Ir2Si [Fm-3m] was studied in LDA, where its average DOS within approximately ±0.2 eV of the Fermi level equals 0.811 states/eV per atom, its mean magnitude of the group velocity on the Fermi surface equals 6.674 10⁵ m/s, its Voigt–Reuss–Hill shear modulus equals 76.42 GPa, its E$_{Hill}$ equals 210.6 GPa, its c$_{11}$ equals 487.8 GPa and its c$_{12}$ equals 187.4 GPa.
In the lab, PdSi (Pnma) shows a volume of 14.65 Å³/atom (diffraction). Within PET-OMAD-S (machine-learned potential), cubic palladium monosilicide (PdSi) [#198] is found to have a V/N of 14 Å3/atom.
Within HISS, HfPtS3Se [Cm] is found to have a calculated E$_{g}$ of 1.5 eV.
Within HSE06, cubic LiScAuGa [#216] is found to have a calculated direct band gap of 1.478 eV.